1. LaGdGa2Al6 in Amm2, no. 38: r2SCAN meta-GGA formation energy from the elements -0.42 eV atom⁻¹
2. Sc2HfN3 in I4/mmm: vdW-DF-C09 (remark: doubtful: it includes the strain energy of another functional's geometry) formation energy from the elements -2.45 eV atom⁻¹
3. Cu3VS2Te2 in Cmm2, no. 35: HSE06 hybrid DFT (remark: doubtful: it includes the strain energy of another functional's geometry) formation energy from the elements -0.53 eV atom⁻¹
4. Nb3Ru in Pm-3n, no. 223: r2SCAN meta-GGA formation energy from the elements -0.25 eV atom⁻¹
5. La2Ni2Sn in Immm, no. 71: DFT (PBEsol) formation energy from the elements -0.54 eV atom⁻¹
6. BeRu3Ti4 in Im-3m, no. 229: PET-OMAD-S (machine-learned potential) formation energy from the elements -0.54 eV atom⁻¹
7. Ta3NbAs4P4 in P1, no. 1: PET-MAD-S 1.6 (machine-learned potential) formation energy from the elements -0.64 eV atom⁻¹
8. Li4CuNBrCl in Imm2: r²SCAN+D3(BJ) (remark: doubtful: it includes the strain energy of another functional's geometry) formation energy from the elements -1.15 eV atom⁻¹
9. Cs2Al2SeS3 in Pm: r²SCAN+D4 (remark: doubtful: it includes the strain energy of another functional's geometry) formation energy from the elements -1.51 eV atom⁻¹
10. Sc2AlGaN4 in C2/m, no. 12: DFT-LDA (remark: doubtful: it includes the strain energy of another functional's geometry) formation energy from the elements -1.58 eV atom⁻¹
11. BaCaRh2Ge2 in P4mm, no. 99: r2SCAN meta-GGA formation energy from the elements -0.77 eV atom⁻¹
12. Ta2WMoP4 in Amm2, no. 38: r2SCAN meta-GGA formation energy from the elements -0.79 eV atom⁻¹
13. GeHfO3 in R3m, no. 160: DFT (PBEsol) formation energy from the elements -2.51 eV atom⁻¹
14. PdTe5 in P2/m, no. 10: SCAN (remark: doubtful: it includes the strain energy of another functional's geometry) formation energy from the elements -0.17 eV atom⁻¹
15. ZnAlAsS in R3m, no. 160: PET-MAD-S 1.6 (machine-learned potential) formation energy from the elements -0.82 eV atom⁻¹
16. La3YO in Pm-3m, no. 221: DFT (PBEsol) formation energy from the elements -1.19 eV atom⁻¹
17. Y2In3Ga3P8 in P3m1, no. 156: SCAN (remark: doubtful: it includes the strain energy of another functional's geometry) formation energy from the elements -0.54 eV atom⁻¹
18. La3Ni2Au in P4/mmm, no. 123: r2SCAN meta-GGA formation energy from the elements -0.41 eV atom⁻¹
19. Rb2LiInBr2Cl4 in P-1: PBEsol+D3(BJ) (remark: doubtful: it includes the strain energy of another functional's geometry) formation energy from the elements -1.75 eV atom⁻¹
20. gallium niobate in I-4, no. 82: r2SCAN meta-GGA formation energy from the elements -2.44 eV atom⁻¹
21. CdGa2O4 in P-42m: HSE06 hybrid DFT formation energy from the elements -1.64 eV atom⁻¹; vs observed: CdGa2O4 (Fd-3m): formation enthalpy -1356 kJ/mol (298 K, Kubaschewski's thermochemical tables)
22. Cd3Zn3S2Se4 in P3m1, no. 156: r²SCAN+D3(BJ)-ATM formation energy from the elements -0.80 eV atom⁻¹
23. Ca2Pd2CoNiP4 in C222, no. 21: optB88-vdW formation energy from the elements -0.81 eV atom⁻¹
24. YPd2As2 in P-3m1, no. 164: DFT (PBEsol) formation energy from the elements -0.82 eV atom⁻¹